Calculated properties

B1 potassium bromide by WC -> theoretical Eg 4.42 eV; vs measured: band gap 7.5 eV (NaCl structure, approximate value)
palladosilicide (palladium silicide), pressure: 5 GPa by r²SCAN -> theoretical Eg 0.00 eV; vs measured: Pd2Si (P-62m) at ambient pressure: band gap 0 eV (a metal, no gap)
monoclinic lithium metazirconate (C2/c), (001)-plane biaxial strain: -1.5% by PBE -> theoretical Eg 3.91 eV; vs measured: unstrained Li2ZrO3 (C2/c): smallest direct gap 5.5 eV (powder, UV-vis diffuse reflectance)
TiTe2, sheet by r2SCAN+D3(BJ) -> theoretical Eg 0.00 eV